Simulation summary

HSE predicts that tetragonal LiOH in No. 129 has a computed E_g^dir of 5.82 eV. Measurements on Cu2CdGeS4 (Pmn21) find a band gap of 2.05 eV (orthorhombic). HSEsol predicts that wurtzite-stannite Cu2CdGeS4 in Pmn21 has a computed E_g^dir of 1.75 eV. vdW-DF2 gives orthorhombic CaGeO₃ perovskite a computed E_g^dir of 1.76 eV. Measurements on La2S3 (γ, Th3P4-defect structure, I-43d) find an optical gap of 2.9 eV. r²SCAN0 gives α-La₂S₃ a computed E_g^dir of 2.66 eV. r²SCANh gives orthorhombic Fe₂Ca₂O₅ in No. 62 a computed E_g^dir of 2.76 eV. PBE0 predicts that monoclinic BaN₆ in No. 11 has a computed E_g^dir of 5.87 eV. In the lab, GeO2 (P42/mnm) shows a band gap of 4.6 eV (rutile, single crystal, spectroscopic ellipsometry). B3LYP predicts that rutile GeO₂ in No. 136 has a computed E_g^dir of 3.65 eV. revTPSS predicts that La4Cu6MnS10 in P-1 has a computed E_g^dir of 1.47 eV. As measured, FeP4 (P21/c) has a band gap of 0.32 eV (monoclinic, 300 K, thermal gap, twice the resistivity activation energy, resistivity vs temperature). HISS gives alpha-FeP₄ in No. 14 (r²SCAN-relaxed geometry) a computed E_g^dir of 2.50 eV. HSE06+D3 gives orthorhombic IrSe₂ in No. 62 a computed E_g^dir of 1.18 eV. HSE06+D3 gives rhombohedral B₆P in No. 166 a computed E_g^dir of 3.49 eV. DFT-LDA predicts that orthorhombic AuCdCsS₂ in No. 67 has a computed E_g^dir of 2.13 eV. In experiments on Mo3Bi2O12 (P21/c), the band gap is 2.88 eV. revPBE predicts that alpha-Mo₃Bi₂O₁₂ has a computed E_g^dir of 3.31 eV. In the lab, ScPrO3 (Pnma) shows a band gap of 4.74 eV. r²SCAN0 predicts that perovskite ScPrO₃ (r²SCAN-relaxed geometry) (remark: 4f levels left out) has a computed E_g^dir of 7.23 eV. evGW0 predicts that orthorhombic ZnSb in No. 61 (r²SCAN-relaxed geometry) has a computed E_g^dir of 0.92 eV. Experimentally, In2Zn2S5 (R3m) has a band gap of 2.65 eV (IIIa, 77 K, direct, E perpendicular to c, reflection). DD-RSH-CAM with spin-orbit coupling predicts that rhombohedral In₂Zn₂S₅ in No. 160 (structure relaxed with r2SCAN+rVV10) has a computed E_g^dir of 1.19 eV.